Calculated properties

- moissanite-6H (silicon carbide): DFT-PBEsol calculated bandgap 1.91 eV; vs experimental value: band gap = 3.0 eV (6H, UV-Vis-NIR transmission)
- rutile stannic oxide in P4₂/mnm: GW (G₀W₀@PBE) calculated bandgap 2.77 eV; vs experimental value: band gap = 3.6 eV (tetragonal)
- Sn₂GeSiO₈ in C2, biaxially strained by -1.5% in the (001) plane: DFT-PBE calculated bandgap 2.69 eV
- C₃Si in P3m1, sheared by +3.6% between the [0001] and [1-100] axes: GW (G₀W₀@PBE) calculated bandgap 1.99 eV
- Y₃ScCu₄ in Im-3m, biaxially strained by -0.5% in the (111) plane: DFT-r2SCAN calculated bandgap 0.00 eV
- FePb₂TaO₆ in Fm-3m, biaxially strained by -2% in the (111) plane: DFT-PBEsol (remark: doubtful) calculated bandgap 0.00 eV
- YSc₂N₃ in P-3m1: optB88-vdW calculated bandgap 0.00 eV
- ScBi2FeO6 in R3, +3% biaxial strain in the (0001) plane, other dimensions held: DFT-PBE calculated bandgap 1.03 eV
- GaAlBN₃ in P3m1: PW91 calculated bandgap 2.92 eV
- AuAlNBr in R3m: r2SCAN+rVV10 calculated bandgap 0.00 eV
- rubidium telluride (Rb₂Te) in Fm-3m, fixed Rb₂Se cell: PBE0 calculated bandgap 3.79 eV; vs experimental value: unstrained Rb2Te (phase not stated): band gap = 3.3 eV
- Pb2TeS in R-3m, on the lattice of In2TeS: DFT-r2SCAN (remark: doubtful) calculated bandgap 0.34 eV